Computed values

Formula  Space group  System  lab value  Theory  Remark  Top optical phonon [cm⁻¹]
cubic Al1 Cu1 Ni1 Ti1  F-43m, #216  +1% equibiaxial strain in (001), other strain components zero  -  DFT-HSE06  without LO-TO splitting  303
rhombohedral Cd2 Pb2 Se1 Te3  R3m, #160  -  -  DFT-PBEsol  without LO-TO splitting  170
tetragonal N5 Nb4  I4/m, #87  -1.6% isotropic strain within the (001) plane  -  PET-MAD-S 1.6 (machine-learned potential)  without LO-TO splitting  631
monoclinic diindium trisulfide (In2S3)  C2/m, #12  +1% isotropic strain within the (001) plane  unstrained In2S3 (tetragonal defect spinel, I41/amd): highest zone-centre phonon 367 cm⁻¹ (Raman scattering)  DFT-PBEsol  without LO-TO splitting  300